DFT results

Calculations on CaFeOS (space group Cmc21) (-1.5% biaxial strain in the (001) plane) with CHGNet 0.3.0 (machine-learned potential) (remark: doubtful: it relaxed to a cell whose proportions differ from the given one's by over 8%) yield an energy relative to the unstrained cell of 1.518 meV/atom and a mean in-plane stress, positive in tension of -0.925 GPa.

Calculations on Sr2NiTeO6 (space group I4/m) with PBEsol (remark: not the ground state) yield a net moment of 0.20 μB per atom.

Calculations on GeZr2TiO8 (space group C222) (on the lattice of HfZr2TiO8) with r2SCAN yield a theoretical smallest direct gap of 3.210 eV.

Calculations on Mg2Pb (space group Fm-3m) with AM05 yield a lowest optical phonon at the zone centre (negative if imaginary) of 180.5 cm⁻¹.

Calculations on ordered Sn0.125Si0.375Ge0.5 (space group Amm2) with r2SCAN yield a volume of 23.0 Å³ per atom.

Calculations on SiC (space group Pmm2) (+2.4% biaxial strain in the (010) plane) with r2SCAN yield a longest distance from C to its first shell of neighbours of 1.915 Å and a strain normal to the (010) plane of -1.390 %.

Calculations on TaAl2 (space group Cmmm) with r2SCAN yield a density of states within about 0.2 eV of the Fermi level of 0.419 states/eV per atom.

Calculations on ordered Si0.5Ge0.5 (space group Cm) with PBE0@PBE yield a theoretical band gap of 1.62 eV. Experiment gives Si0.5Ge0.5 (alloy, amorphous) an optical gap of 1.45 eV (film, hydrogenated a-Si,Ge:H, about 50 at.% Ge, glow discharge, Tauc plot).

Calculations on KCu3O2 (space group R-3m) with MACE-MPA-0 (machine-learned potential) (remark: without LO-TO splitting) yield a top optical phonon of 614 cm⁻¹.

Calculations on BaCd2P2 (space group P-3m1) (-1.6% biaxial strain in the (0001) plane) with CHGNet 0.3.0 (machine-learned potential) yield an energy relative to the unstrained cell of 2.183 meV/atom and a mean in-plane stress, positive in tension of -0.932 GPa.

With HSE06@PBE, we obtain for a two-dimensional structure of SbI3 an ionization potential of 6.57 eV.

Calculations on Zr4C3N (space group R-3m) (-1.6% biaxial strain in the (10-10) plane) with PBE yield a lattice constant a of 3.324 Å, a lattice constant c of 31.90 Å, a density of 6.857 g/cm³, a mean distance to the nearest neighbour of 2.295 Å, a shortest distance from Zr to its first shell of neighbours of 2.275 Å and a longest distance from Zr to its first shell of neighbours of 2.382 Å.

Calculations on TaTi3Si4 (space group Pmmm) (+1.6% uniaxial strain along [100], other dimensions held) with PBEsol yield a theoretical band gap of 0.00 eV.

Calculations on a sheet of WPI (+3% biaxial strain in its plane) with PBE (remark: without LO-TO splitting) yield a top optical phonon of 301 cm⁻¹.

With MACE-MPA-0 (machine-learned potential), we obtain for ordered Zr0.5Ti0.5Si (space group Cmmm) (remark: without LO-TO splitting) a top optical phonon of 336 cm⁻¹.

With PBEsol, we obtain for ordered In0.5Ga0.5N (space group P3m1) (-1.5% uniaxial strain along [11-20], other dimensions held) an energy relative to the unstrained cell of 2.516 meV/atom and a uniaxial stress, positive in tension of -3.864 GPa.

Calculations on ScB3N4 (space group P-6m2) with LDA (remark: doubtful: it includes the strain energy of another functional's geometry) yield an energy of formation of -0.11 eV per atom.

With PBEsol, we obtain for BaSr2Ti3O9 (space group Cmmm) (+2% biaxial strain in the (001) plane) a longest distance from Ba to its first shell of neighbours of 2.878 Å and a strain normal to the (001) plane of -1.177 %.

Calculations on AuNaTe4 (space group P2/c) with MACE-MPA-0 (machine-learned potential) (remark: doubtful: it relaxed to a cell whose proportions differ from the given one's by over 8%) yield a lowest optical phonon at the zone centre (negative if imaginary) of 31.34 cm⁻¹.

With rev-vdW-DF2, we obtain for ZnGeO2 (space group P4/nmm) a volume of 13.6 Å³ per atom.

With PBEsol, we obtain for Ge2SbGaSe5 (space group P3m1) (remark: doubtful: the gap is so narrow that the bands may be crossed or inverted) a theoretical band gap of 0.05 eV.

With PBEsol, we obtain for BaSr2O3 (space group P-3m1) (-1% uniaxial strain along [0001]) (remark: without LO-TO splitting) a top optical phonon of 423 cm⁻¹.

With PBE, we obtain for WSSe (space group R3m) (remark: doubtful: it includes the strain energy of another functional's geometry) an energy of formation of -0.70 eV per atom.

With MACE-MPA-0+D3(BJ) (machine-learned potential), we obtain for InGaPAs (space group Pmm2) (+1.5% biaxial strain in the (001) plane, other dimensions held) (remark: without LO-TO splitting) a top optical phonon of 308 cm⁻¹.

With PBE, we obtain for chalcopyrite CuInSe2 (space group I-42d) (+0.75% uniaxial strain along [110]) a volume of 25.5 Å³ per atom. In experiments on unstrained CuInSe2 (I-42d), the volume is 24.26 Å³/atom (diffraction).

With LDA, we obtain for CdHf5 (space group P-62m) a theoretical band gap of 0.00 eV.

With MACE-MPA-0 (machine-learned potential), we obtain for Na3Cl2Br (space group P-6m2) an energy of formation of -1.80 eV per atom.

With LDA, we obtain for Ga3NP2 (space group P3m1) an energy of formation of -0.32 eV per atom.

Calculations on ω-Ta (space group P6/mmm) with PBEsol (remark: without LO-TO splitting) yield a top optical phonon of 153 cm⁻¹.

Calculations on ordered Sn0.25Si0.25Ge0.5 (space group I-42d) (-3% biaxial strain in the (001) plane) with PBE yield a hole mass (harmonic mean over directions) of 0.089 m_e.

With r2SCAN, we obtain for MoZr5N6 (space group P-6m2) a density of states within about 0.4 eV of the Fermi level of 0.410 states/eV per atom.

Calculations on InAlO3 (space group R3c) with MACE-MPA-0 (machine-learned potential) (remark: without LO-TO splitting) yield a top optical phonon of 650 cm⁻¹.